Simulation summary

Al2AsSb [R3m], -0.5% uniaxial strain along [11-20] by r²SCAN (remark: without LO-TO splitting) → top optical phonon 362 cm-1
AgInTe₂ [R3m] by HSE06 (remark: doubtful: it includes the strain energy of another functional's geometry) → energy of formation -0.35 eV/atom; vs lab value: AgInTe2 (I-42d): formation enthalpy = -115 kJ/mol (at 298 K, by electromotive force measurements)
Na2HgSiS4 [I-42m], on the lattice of Ag2HgSiS4 by MS1 → theoretical smallest direct gap 2.116 eV
MgCd₂WN₄ [I4̄2m] by SOGGA → theoretical band gap 1.34 eV
Ag₂PdSn [P4/mmm] by GGA-PBEsol → bulk modulus 126 GPa
Hf₄AlAsN₂ [P6̄m2] by PET-MAD-S 1.6 (machine-learned potential) → energy of formation -1.27 eV/atom
Al₇NP₆ [I4̄m2] by r²SCAN+rVV10 (remark: doubtful) → mean electron mass 0.42 m_e
LaRh₂ZnIn₂ [Cccm] by HSE06 → energy of formation -0.64 eV/atom
NaLa₂TaS₄O₂ [P1] by MACE-MPA-0 (machine-learned potential) (remark: doubtful) → volume 21.6 Å³/atom
2-MnP₄, -2% (010) biaxial strain by r²SCAN → energy relative to the unstrained cell 15.27 meV/atom, mean in-plane stress, positive in tension -8.802 GPa
MoGeSi [Cmmm] by GGA-PBEsol → longitudinal speed of sound in a polycrystal 7.405 km/s, transverse speed of sound in a polycrystal 4.673 km/s, elastic Debye temperature 634.5 K
CoNiAg₄ [P4/mmm] by GGA-PBEsol → volume 14.6 Å³/atom